Simulation summary

Measurements on unstrained SrRh2As2 (I4/mmm) find a = 4.112, c = 11.431 Å (single crystal, single-crystal X-ray diffraction). DFT-r2SCAN predicts that ThCr2Si2-type SrRh2As2 (+3.6% [001] uniaxial strain) has a unit-cell edge length a of 4.001 Å, a unit-cell parameter c of 12.66 Å, a density of 7.267 g/cm3, a mean NN distance of 2.625 Å, a minimum distance from As to its nearest neighbors of 2.449 Å and a d_max from As to its first coordination shell of 2.449 Å.

PBEsol+DMFT predicts that CrAgTe4 in P2/m (remark: not the ground state) has a largest persistent d-electron local moment in the paramagnet of 3.411 μB and a maximum short-time (τ = 0) d-shell moment of 3.623 μB.

BLYP+U predicts that LuNbO4 (lutetium niobate) in Pban has an electron effective mass of 3.53 m_0.

DFT-PBEsol gives Ca2AgSn in P4/mmm (remark: without LO-TO splitting) a top zone-centre optical mode of 178 1/cm.

DFT-r2SCAN gives zinc-blende aluminium phosphide an atomic volume of 20.5 Å3/atom.

PBEsol+D3 predicts that Al3As2Sb in P3m1 has a lowest ω_opt(Γ) (< 0 if imaginary) of 50.89 1/cm.

r2SCAN+D3(BJ) gives HfTi2S6 in C2/m a mean Ti–neighbor distance (6 nearest neighbors) of 2.432 Å.

WC gives CaScLiS3 in C2/m (remark: doubtful: it includes the strain energy of another functional's geometry) an enthalpy of formation of -2.04 eV/atom.

WC predicts that Cr3MoRu2 in R-3m has a density of states N(E) averaged over approximately EF ± 0.4 eV of 0.803 states/eV per atom.

rSCAN gives PdCd in Pmma a calculated band-gap energy of 0.00 eV.

DFT-r2SCAN predicts that KCl2 in I4/mmm has a density of 1.877 g/cm3, a mean NN distance of 2.674 Å, a unit-cell edge length a of 4.333 Å, a unit-cell parameter c of 20.73 Å and an average K-site bond length (9 nearest neighbors) of 3.430 Å.

DFT (LDA) predicts that ZrSnPt3Se10 in P3m1 (under an applied pressure of 6 GPa) has a calculated band-gap energy of 0.00 eV.

DFT (LDA) gives Co2FeSi in Fm-3m (+2.25% biaxial strain in the (001) plane) an atomic volume of 10.4 Å3/atom.

DFT-PBEsol gives Zn4O3S in I-42m (remark: doubtful) an average electronic part of the relative permittivity of 5.868 and a zero-frequency electronic refractive index (directional average) of 2.422.

DFT (LDA) predicts that Ta3Ti3Ge2Si in P-62m has a calculated band-gap energy of 0.00 eV.

DFT-PBEsol gives Al2MoVN4 in P3m1 a calculated band-gap energy of 0.00 eV.

In the lab, Cu2ZnSnS4 (I-4) shows a volume of 20.02 Å³/atom (293 K, diffraction). DFT-r2SCAN gives stannite-type copper zinc tin sulfide an atomic volume of 19.8 Å3/atom.

MACE-MPA-0 (machine-learned potential) gives Ti2HfSb in P4/mmm a single-crystal elastic constant C44 of 73.66 GPa and a Voigt-Reuss-Hill Poisson ratio ν_VRH of 0.303.

MACE-MPA-0+D3(BJ) (machine-learned potential) predicts that Ca3LaY3O9 in R3 has an enthalpy of formation of -3.45 eV/atom.

DFT-HSE06 predicts that V4Cu2CN in P-3m1 has an enthalpy of formation of -0.43 eV/atom.

DFT-HSE06 predicts that CdTiSeO6 in P312 has a unit-cell edge length a of 4.979 Å, a unit-cell parameter c of 4.833 Å, a density of 5.366 g/cm3 and a mean NN distance of 1.865 Å.

PET-MAD-S 1.6+D3(BJ) (machine-learned potential) gives ordered RbAl0.25Ga0.75Si0.5Ge0.5 in Imm2 (under uniaxial strain of +2.4% in the [001] direction, other dimensions fixed) an E(ε) − E(0) of 5.273 meV atom⁻¹ and an applied uniaxial stress (σ > 0 for tension) of 2.340 GPa.

DFT-HSE06 gives HfGe2 in Fddd an enthalpy of formation of -0.47 eV/atom.

DFT-PBEsol gives TiTaCu in P4/nmm a lowest ω_opt(Γ) (< 0 if imaginary) of 100.3 1/cm.